compound	space group	case	experimental value	theory	E_f [eV per atom]
Cs3Ir2Ge2	I4/mmm	-	-	r2SCAN+rVV10	-0.24
Ta3VC4	Pm-3m	-	-	r²SCAN	-0.65
Nb5MoSb2	P-4m2	-	-	r²SCAN	-0.32
MnNi2CdSn	P3m1	-	-	r²SCAN	-0.11
Ta5Zn	P21/m	-	-	r²SCAN	0.03
BaCaNI	R3m	-	-	r²SCAN	-1.28
chalcopyrite silver aluminum disulfide	-	-	-	r2SCAN+rVV10	-0.91
K3TlPt2Te4	C2	-	-	r2SCAN+rVV10	-0.79
LiAlP2S6	C2	-	-	r2SCAN+rVV10	-0.78
Mg2Ga4O2S5Cl2	P-3m1	-	-	r2SCAN+rVV10	-1.47
W3SeS5	C2/m	-	-	HSE06+D3	-0.86
silicon(IV) oxide	Cmc21	-	SiO2 (α quartz, P3121): formation enthalpy = -911 kJ/mol (298.15 K)	r2SCAN+rVV10	-3.02
K2MgSn	P21/m	no spin	-	r²SCAN	-0.25
NaBiTeS	F-43m	-	-	r2SCAN+rVV10	-0.74
SnIr2Te2S	P21/c	-	-	r2SCAN+rVV10	-0.44
BaHgTe2	Pa-3	-	-	r2SCAN+rVV10	-1.10
iron(III) arsenate	C2221	-	FeAsO4 (P21/c): formation enthalpy = -899 kJ/mol, or -1.553 eV/atom (298.15 K, calorimetry)	r²SCAN	-1.43
Ba3TiSnS7	P63	-	-	r²SCAN	-1.79
NiCrO4	Cmcm	-	-	r²SCAN	-1.65
NiIrAs2Se2	Pc	-	-	r²SCAN	-0.44
La2IrSi3	C2221	-	-	r2SCAN+rVV10	-0.94
Gd3ZnO	Pm-3m	-	-	r2SCAN+rVV10	-1.34
Ba4Sr5B6N12	P-43m	-	-	r²SCAN	-1.24
CdZnBe3S5	P1	-	-	r2SCAN+rVV10	-1.06
Ca2Ti5O9	P1	-	-	r2SCAN+U	-3.17
BaSiC3	R-3m	-	-	r²SCAN	-0.24
Ba6BiAl(BO3)6	P-3m1	-	-	r2SCAN+rVV10	-2.90
Ta36InSi17C18	P-6m2	-	-	r²SCAN	-0.52
NbMoO4	P2/c	-	-	r²SCAN	-2.45
HfTa7Pt8Ga8	F-43m	-	-	r²SCAN	-0.71
Ta2VSi2	P4/mbm	-	-	LDA	-0.58
NaHoCd2O4	Cmmm	-	-	r²SCAN	-2.16